Calculated properties

4H(b)-tantalum diselenide, uniaxial strain ∥ [11-20]: -2.4%; rev-vdW-DF2; V/N 21.4 Å³/atom; vs experiment: unstrained TaSe2 (P63/mmc): volume 21.67 Å³/atom (diffraction)